DFT results

compound & symmetry & theory & atomic volume [Å³/atom] & observed \\
\hline
RbMnSb₂ & I4/mmm & r2SCAN & 33.1 & - \\
Li₂SnS₃ & C2/m & r2SCAN & 18.3 & Li2SnS3 (C2/c): volume = 18.06 Å³/atom (296 K, diffraction) \\
RhTeCl & P21/m & r2SCAN+rVV10 & 23.3 & - \\
ZrNb3 & Fm-3m & PBE & 19.1 & - \\
Ba₃Cr₄Mn₂As₆ & I4/mmm & PBE & 21.9 & - \\
MoBe & Pm-3m & r2SCAN & 11.9 & - \\
MnCrVSe3 & Cc & r2SCAN & 19.1 & - \\
Lu2Fe15Al2 & R-3m & PBE & 13.1 & - \\
Cs2AgYF6 & Fm-3m & HSE06 & 20.3 & - \\
Ca2ThBr6 & P3m1 & r2SCAN+rVV10 & 31.4 & - \\
3R-WSe2 & R3m & r2SCAN+rVV10 & 20.7 & WSe2 (P63/mmc): volume = 20.26 Å³/atom (diffraction) \\
BaYCuTe₃ & Cmcm & HSE06 & 31.5 & volume = 30.44 Å³/atom (diffraction) \\
Ta₃Co₂B₅ & C2/m & PBE & 10.0 & - \\
Na2HgSnTe4 & I-42m & HSE06 & 31.6 & - \\
Zr₃Co₃Zn₃H₂ & P-62m & r2SCAN & 13.2 & - \\
UAuSi & Pnma & PBE & 19.9 & UAuSi (P-6m2): volume = 20.18 Å³/atom (diffraction) \\
Na₃LaS₃ & Pm-3m & r2SCAN+rVV10 & 26.9 & - \\
ZrTaB₄ & P6/mmm & PBE & 9.7 & - \\
Rb₂HgO₂ & I4/mmm & r2SCAN+rVV10 & 23.6 & volume = 24.20 Å³/atom (diffraction) \\
K₂AgFeI₆ & P2₁/c & r2SCAN+rVV10 & 35.2 & - \\
BaCo₂Se₂ & I4/mmm & r2SCAN & 20.6 & - \\
TaMnP & Pnma & PBE & 13.0 & - \\
Ta₃CoB₆ & Amm2 & PBE & 9.5 & - \\
RbSrYF₆ & P-6 & HSE06 & 14.7 & - \\